PBEsol predicts that CuFe$_4$Hf$_5$ (P4/mmm, #123) has a formation enthalpy of -0.30 eV/atom. PBEsol predicts that antiperovskite Co$_3$FeN ([110] axis strained by +2.4%, remaining dimensions unchanged) has an average nearest-neighbor distance of 2.004 Å, a min. N–1NN distance of 1.843 Å and a maximum first-shell bond length around nitrogen of 1.865 Å. r2SCAN predicts that Cu$_2$LuO$_4$ (I4$_1$/a, #88) has a density of states within about 0.4 eV of the Fermi energy of 0.245 states/eV per atom, a spin polarisation near the Fermi level of 88.49 % and a maximum local spin moment of 0.321 μ_B. r2SCAN predicts that Ru$_5$Mo$_2$Ti$_3$ (P4/mmm, #123) has a density of states within about 0.2 eV of the Fermi energy of 0.667 states/eV per atom. LDA+U predicts that UAg$_2$O$_4$ (Cmmm, #65) (remark: doubtful) has a ⟨ε$_∞$⟩ of 5.740 and a directionally averaged long-wavelength refractive index of 2.396. LDA (VWN) gives W$_3$Ta$_2$C$_2$N$_3$ (Amm2, #38) a density of states within about 0.2 eV of the Fermi energy of 0.192 states/eV per atom. PET-OMat-S (machine-learned potential) gives Ti12FeCo3 (C2/m) (-1% biaxial strain in the (001) plane) a strain energy per atom of 1.956 meV/atom and a direction-averaged in-plane stress σ$_{ip}$ (positive for tension) of -2.079 GPa. LDA gives NiPd2Fe (P4/mmm) (+2% biaxial strain in the (001) plane) an orbital part of the moment on the most strongly magnetic element of 0.099 μ_B. HSE12 gives C$_6$H$_4$S$_4$ (P$\bar{1}$, #2) (remark: doubtful) an effective mass of electrons of 2.33 m₀. rVV10 predicts that C18H10S4 (P-1) (at 2 GPa) has a cell volume per atom of 10.7 Å3/atom. PBEsol predicts that TiHfCa$_2$O$_6$ (I4/m, #87) has a formation enthalpy of -3.35 eV/atom. PET-OMat-S (machine-learned potential) predicts that TiSiO$_4$ (Pmmm, #47) (under biaxial strain of -1% in the (001) plane) has a cell volume per atom of 9.3 Å3/atom. Experiment gives unstrained GaAgS2 (chalcopyrite, I-42d) a refractive index of 2.32. r2SCAN predicts that tetragonal GaAgS$_2$ (under biaxial strain of +1.2% in the (100) plane) has a strong-absorption edge at α = 10 × 10⁴ cm⁻¹ of 2.928 eV, an optical reflectivity at a wavelength of 589 nm of 22.05 %, a refractive index at 589 nm of 2.761, an Im(ñ) at 589 nm of 0.147, a refractive index at 193 nm of 2.507 and an Im(ñ) at 193 nm of 1.571. PBEsol predicts that Cr$_6$TaGe$_6$ (P6/mmm, #191) has a cell volume per atom of 13.3 Å3/atom. rVV10 gives C$_7$H$_3$IN$_4$ (P2$_1$, #4) (external pressure of 4.5 GPa) (remark: doubtful) an effective mass of electrons of 2.72 m₀. r2SCAN+rVV10 predicts that Mn6Te5S (R3) has a theoretical E$_g$ (direct) of 1.139 eV. PET-OMAD-S (machine-learned potential) gives Cu$_4$AgRu$_2$ (R3m, #160) (under biaxial strain of +1.5% in the (0001) plane) a cell volume per atom of 13.1 Å3/atom. PBEsol predicts that Mo$_3$NbHf$_2$ (R$\bar{3}$m, #166) (under biaxial strain of +1% in the (0001) plane) has a theoretical E$_{gap}$ of 0.00 eV. Experimentally, Te (P3221) has a bulk modulus of 19 GPa. rev-vdW-DF2 predicts that Te (P41) has a B$_0$ of 18 GPa. PBEsol predicts that Sc$_2$Sr$_2$O$_5$ (P4/mmm, #123) (constrained to the Sr$_2$Lu$_2$O$_5$ lattice) has an effective mass of electrons of 0.77 m₀. In experiments on unstrained C4H5NO4S (P-1), the volume is 10.29 Å³/atom (150 K, diffraction). r2SCAN+D3(BJ) gives C$_4$H$_5$NO$_4$S (P$\bar{1}$, #2) (under biaxial strain of +1.5% in the (001) plane) a cell volume per atom of 10.0 Å3/atom. SCAN0 gives GaTlSSe (P6$_3$mc, #186) ([11$\bar{2}$0] axis strained by +3.6%, remaining dimensions unchanged) a theoretical E$_g$ (direct) of 1.501 eV. HSE06 predicts that InMnGaCl6 (P312) (spins alternating (10-11) planes) (remark: doubtful: it includes the strain energy of another functional's geometry) has an energy difference ΔE with respect to the ferromagnetically initialised state of 0.25 meV per Mn atom. PBEsol predicts that cubic perovskite VBaO$_3$ (under uniaxial strain of -3% in the [111] direction) (remark: doubtful) has a magnetic moment of 0.05 μ_B/atom.